Compound & Space group & System & measured & Functional & Remark & Result \\
\hline
L21 InAu2Gd & - & - & a = 6.94 Å & PBEsol & - & a-axis lattice constant 6.926 Å \\
orthorhombic SnSi4Ge5 & Imm2 & neutral silicon monovacancy (site 3 of 4), 30-atom simulation cell, with respect to the elemental phases & - & PET-MAD-S 1.6 (machine-learned potential) & - & E_f 2.9 eV \\
tetragonal Co6Pd intermetallic & I4/mmm & - & - & r2SCAN & - & ΔHf 0.0 eV/atom \\
orthorhombic ScHf2Al3 intermetallic & Imma & - & - & PBEsol & - & mean atomic volume 18 Å3/atom \\
Si2S3O & C2 & - & - & HSE06 & - & average nearest-neighbor distance around S (CN = 2) 2.124 Å; average nearest-neighbor distance around O (CN = 2) 1.637 Å \\
tetragonal TiCu2Al intermetallic & P4mm & - & - & r2SCAN+SOC & - & N(E) within ~0.4 eV of EF 0.426 states/eV per atom \\
tetragonal strontium lanthanum telluride (SrLa4Te5) & I4/mmm & (1 0 0) slab, 6.8 Å thin film & - & PBEsol & - & theoretical energy band gap 0.0 eV \\
cubic AgInBi intermetallic & F-43m & - & - & LDA & doubtful & N(E) within ~0.2 eV of EF 0.629 states/eV per atom; Fermi-surface average of vF 8.016 10⁵ m/s \\
orthorhombic Al3Cu2NiScY2 & Amm2 & neutral aluminum self-interstitial, supercell of 36 atoms & - & r2SCAN & - & largest displacement of a host atom 2.501 Å \\
monoclinic Al2GaPSb2 & Cm & neutral antimony self-interstitial, supercell of 30 atoms & - & HSE06 & doubtful & theoretical widest band gap in the vicinity of the Fermi level 0.486 eV; theoretical energy gap between occupied and unoccupied states 0.000 eV \\
calcium lanthanum oxide (CaLa2O2) & - & (101) film, around 12 Å in thickness, indices relative to the ordered structure's axes, outermost La exchanged for Pr & - & PBEsol & doubtful & net magnetic moment μ 0.4 Bohr magnetons per atom \\
Pt4Pd4Zn & I4/mmm & (110) surface, 11.6 Å film & - & LDA & doubtful: it includes the strain energy of another functional's geometry & surface energy per unit area 2.3 J/m2 \\
tetragonal RuPt5Pd4 intermetallic & P4/mmm & (1 1 0) slab, 7.7 Å thin film & - & r2SCAN+SOC & doubtful & N(E) within ~0.2 eV of EF 1.391 states/eV per atom \\
trigonal palladium germanide (Pd25Ge9) & P-3 & germanium-site silicon (8-fold site), 1 of 9 replaced & - & PET-OMat-S (machine-learned potential) & - & ΔE_sub -0.6 eV \\
orthorhombic Pd6TeS & Amm2 & - & - & HSE06 & doubtful: it relaxed to a cell whose proportions differ from the given one's by over 8% & theoretical energy band gap 0.0 eV \\
tetragonal SrMgAg5 intermetallic & I-4m2 & (1 0 0) slab, 3.6 Å thin film & - & MS-B86bl & - & work function Φ 4.0 eV \\
monoclinic ruthenium osmium telluride (RuOsTe4) & P2/m & neutral ruthenium monovacancy, 24-atom simulation cell, with respect to the elemental phases & - & PBEsol & - & E_f 1.9 eV \\
orthorhombic europium gold zinc germanide (EuAuZn2Ge) & Fmm2 & - & - & PBEsol & - & bulk elastic modulus 83 GPa \\
rhombohedral Cu4Rh2Al9 intermetallic & R3 & - & - & PBEsol & - & ΔHf -0.5 eV/atom \\
orthorhombic ScPt2 intermetallic & Fddd & platinum-site zinc (next to 6 Pt and 6 Sc), 1 of 16 replaced & - & optB88-vdW & - & N(E) within ~0.4 eV of EF 0.286 states/eV per atom \\
monoclinic VLiSi2O6 & C2/c & (0 0 1) slab, 9.9 Å thin film & - & PBEsol & - & work function Φ 4.9 eV \\
rutile GeO2 & P42/mnm & B substituting for Ge, 6.25% B & - & r2SCAN0 & - & theoretical energy gap between occupied and unoccupied states 3.143 eV; M_tot per cell 1 Bohr magnetons; highest spin moment of any atom 0.821 Bohr magnetons \\
monoclinic Zn4HgSTe4 & Cm & neutral zinc self-interstitial, 30-atom simulation cell, with respect to the elemental phases & - & r2SCAN+SOC & doubtful: it includes the strain energy of another functional's geometry & E_f 1.5 eV \\
monoclinic Ta2W3Mo2 intermetallic & C2/m & tantalum-site titanium, 1 of 8 replaced & - & LDA & doubtful: it includes the strain energy of another functional's geometry & ΔE_sub 0.1 eV \\